Simulation summary

PET-OMat-S (machine-learned potential) run on Cd2Sn2P3Sb (C2, No. 5) (remark: without LO-TO splitting) finished: highest phonon wavenumber at q = 0 (without LO–TO splitting) = 309 cm-1
DFT (PBEsol) run on HfZr2Pt3Zn3 (Amm2) (remark: without LO-TO splitting) finished: highest phonon wavenumber at q = 0 (without LO–TO splitting) = 213 cm-1
r²SCAN+D3(BJ) run on Cu2MoBr6 (R-3), -1.2% biaxial strain in the (0001) plane (remark: without LO-TO splitting) finished: highest phonon wavenumber at q = 0 (without LO–TO splitting) = 228 cm-1
DFT (PBEsol) run on chalcopyrite magnesium silicon phosphide (remark: without LO-TO splitting) finished: highest phonon wavenumber at q = 0 (without LO–TO splitting) = 480 cm-1
DFT (PBEsol) run on BaMgTl3 (I-4m2) (remark: without LO-TO splitting) finished: highest phonon wavenumber at q = 0 (without LO–TO splitting) = 169 cm-1
HSE06 hybrid DFT run on LaAu2B2C (I4/mmm, No. 139) (remark: without LO-TO splitting) finished: highest phonon wavenumber at q = 0 (without LO–TO splitting) = 1414 cm-1
DFT (PBEsol) run on intermetallic LaMgPd2Zn (I-4m2, No. 119) (remark: without LO-TO splitting) finished: highest phonon wavenumber at q = 0 (without LO–TO splitting) = 264 cm-1
DFT-LDA run on zinc cadmium telluride ZnCd3Te4 (P3m1, No. 156) (remark: without LO-TO splitting) finished: highest phonon wavenumber at q = 0 (without LO–TO splitting) = 194 cm-1
DFT (PBEsol) run on Cd2HgZn3S6 (P3m1), +2% biaxial strain in the (10-10) plane (remark: without LO-TO splitting) finished: highest phonon wavenumber at q = 0 (without LO–TO splitting) = 324 cm-1
optPBE-vdW run on InGa3P3Sb (P3m1) (remark: without LO-TO splitting) finished: highest phonon wavenumber at q = 0 (without LO–TO splitting) = 344 cm-1
r²SCAN+D4 run on Rb4TeSe (P4/mmm) (remark: without LO-TO splitting) finished: highest phonon wavenumber at q = 0 (without LO–TO splitting) = 98 cm-1
r2SCAN meta-GGA run on C15 NbCr2, +0.8% [001] uniaxial strain (remark: without LO-TO splitting) finished: highest phonon wavenumber at q = 0 (without LO–TO splitting) = 407 cm-1
PET-OMAD-S (machine-learned potential) run on Cd2HgSeTe2 (C2, No. 5) (remark: without LO-TO splitting) finished: highest phonon wavenumber at q = 0 (without LO–TO splitting) = 186 cm-1
DFT (PBEsol) run on M'-type yttrium tantalate, biaxially strained by -2% in the (100) plane (remark: without LO-TO splitting) finished: highest phonon wavenumber at q = 0 (without LO–TO splitting) = 805 cm-1 [experiment: unstrained YTaO4 (M' (modified monoclinic), P2/c): highest zone-centre phonon = 818 cm⁻¹ (powder, Raman-active modes only, Raman spectroscopy)]
vdW-DF2 run on lanthanum copper sulfide LaCuS2 (Pmma, No. 51) (remark: without LO-TO splitting) finished: highest phonon wavenumber at q = 0 (without LO–TO splitting) = 359 cm-1
PET-MAD-S 1.6+D3(BJ) (machine-learned potential) run on BeHg7SSe7 (P3m1, No. 156) (remark: without LO-TO splitting) finished: highest phonon wavenumber at q = 0 (without LO–TO splitting) = 530 cm-1
PET-OMAD-S (machine-learned potential) run on ZnAlAsS (R3m, No. 160) (remark: without LO-TO splitting) finished: highest phonon wavenumber at q = 0 (without LO–TO splitting) = 406 cm-1
r2SCAN meta-GGA run on ilmenite NiTiO3 (R-3), -0.5% uniaxial strain along [0001] (remark: not the ground state; without LO-TO splitting) finished: highest phonon wavenumber at q = 0 (without LO–TO splitting) = 696 cm-1 [experiment: unstrained NiTiO3 (R-3): highest zone-centre phonon = 705 cm⁻¹ (powder, Raman spectroscopy)]
AM05 run on NaZnP (P-6m2) (remark: without LO-TO splitting) finished: highest phonon wavenumber at q = 0 (without LO–TO splitting) = 348 cm-1
HSE06 hybrid DFT run on silver lead bromide Ag2PbBr4 (C2/m, No. 12), biaxially strained by +0.75% in the (010) plane (remark: without LO-TO splitting) finished: highest phonon wavenumber at q = 0 (without LO–TO splitting) = 151 cm-1
r2SCAN meta-GGA run on paratellurite (tellurium dioxide) (remark: without LO-TO splitting) finished: highest phonon wavenumber at q = 0 (without LO–TO splitting) = 780 cm-1 [experiment: highest zone-centre phonon = 784 cm⁻¹ (alpha-TeO2 tetragonal, single crystal, polarized Raman)]
PET-MAD-S 1.6 (machine-learned potential) run on magnesium hafnium fluoride MgHfF6 (R-3, No. 148), at the lattice parameters of MgTiF6 (remark: without LO-TO splitting) finished: highest phonon wavenumber at q = 0 (without LO–TO splitting) = 644 cm-1
MACE-MPA-0 (machine-learned potential) run on intermetallic TaRuCo (P63/mmc, No. 194), +3% [0001] uniaxial strain (remark: without LO-TO splitting) finished: highest phonon wavenumber at q = 0 (without LO–TO splitting) = 237 cm-1
DFT (PBEsol) run on TaCu2Ga3 (P4/mmm) (remark: without LO-TO splitting) finished: highest phonon wavenumber at q = 0 (without LO–TO splitting) = 208 cm-1